crystal, space group, case, theory, remark, result, experiment
Nb4CoIr3Pb4, P-43m, -, DFT-PBEsol, -, formation energy -0.09 eV per atom, -
delafossite silver indium oxide, R3̄m, "silver-site yttrium, 1 out of 16", DFT-HSE06, -, theoretical widest gap near the Fermi level 1.245 eV; theoretical gap between filled and empty levels 0.000 eV, "undoped AgInO2 (3-layer polytype, R-3m): band gap 2.05 eV (powder, diffuse reflectance)"
pavonite (AgBi₃S₅), -, "bismuth-site antimony (site 1 of 3), 1 out of 18", MS1, doubtful: it includes the strain energy of another functional's geometry, substitution energy 0.30 eV, -
Ti2V2Mn, I4/mmm, -, DFT (LDA), -, theoretical band gap 0.00 eV, -
chalcopyrite magnesium silicon arsenide, -, "arsenic-site tin, 1 out of 32", DFT-HSE06, -, lattice constant a 5.938 Å; lattice constant c 10.73 Å; mean distance from the doped site to its 4 nearest neighbours 2.685 Å; change in volume per atom 0.947 %, -
Cu2HfSe3, P21/m, -, PET-MAD-S 1.6 (machine-learned potential), -, shear modulus (Hill average) 22.26 GPa; Young's modulus (Hill average) 56.74 GPa; highest zone-centre vibration of the computed cell 243.6 cm⁻¹; Poisson's ratio (Hill average) 0.275; longitudinal speed of sound in a polycrystal 3.190 km/s; transverse speed of sound in a polycrystal 1.778 km/s, -
Ti₂AlO₅(001) surface, Cmcm, t_film = 19.3 Å, BLYP+U, -, work function 3.21 eV, -
In₂PSb, Cm, -, DFT (LDA), doubtful: it includes the strain energy of another functional's geometry, formation energy -0.12 eV per atom, -
Cu₂ZnSiSe₃Te, Cm, "neutral antisite zinc on the silicon sublattice, cell size N_atoms = 32", DFT-HSE06, -, theoretical widest gap near the Fermi level 1.117 eV; theoretical gap between filled and empty levels 0.000 eV, -
Ag₈As(100) surface, I4/mmm, t_film = 17.3 Å, DFT-r2SCAN, -, density of states within about 0.2 eV of the Fermi level 0.312 states/eV per atom, -
Ru₃Ga₂Al(010) surface, Cmmm, t_film = 19.0 Å, DFT-r2SCAN, -, theoretical band gap 0.00 eV, -
RbGeO₆I(112̄0) surface, P312, t_film = 10.1 Å, DFT (LDA), -, electron affinity 5.35 eV, -
V₅S₈ (pentavanadium octasulfide), C2/m, "vanadium-site lithium (site 1 of 3), 1 out of 10", MACE-MPA-0 (machine-learned potential), -, substitution energy 0.05 eV, -
HfZrS2Se2, P21/m, "neutral Hf vacancy, 24-atom cell, from the pure elements", PET-OMat-S (machine-learned potential), doubtful: it includes the strain energy of another functional's geometry, formation energy 5.89 eV, -
CaAu₄Cd₂(100) surface, I4/mmm, t_film = 10.6 Å, v2-sregTM, doubtful, density of states within about 0.2 eV of the Fermi level 0.389 states/eV per atom, -
In₅Al₃As₈, P222, "neutral aluminum vacancy (site 2 of 2), 32-atom supercell, referenced to the pure elements", DFT-HSE06, doubtful: it includes the strain energy of another functional's geometry, formation energy 4.85 eV, -